First-principles data

crystal; symmetry; system; theory; remark; result; observed
monoclinic NiCu2Ag; P2/m, no. 10; -; DFT (PBEsol); -; volume 12.5 Å³/atom; -
trigonal BaSi2; P-3m1; -1.2% uniaxial strain along [0001]; r2SCAN meta-GGA; -; volume 25.3 Å³/atom; unstrained BaSi2 (P-3m1): volume = 25.20 Å³/atom (diffraction)
orthorhombic SnS2; Pbcn, no. 60; -; r2SCAN meta-GGA; -; formation energy -0.34 eV/atom; SnS2 (berndtite, P-3m1): formation enthalpy = -36.7 kcal/mol
rhombohedral LuKO2; R-3m, no. 166; -; DFT (PBEsol); doubtful: the cell is unstable against strain in DFT; "elastic constant C11 164.4 GPa; elastic constant C12 41.81 GPa; elastic constant C13 23.45 GPa; elastic constant C33 248.7 GPa; elastic constant C44 -27.79 GPa"; -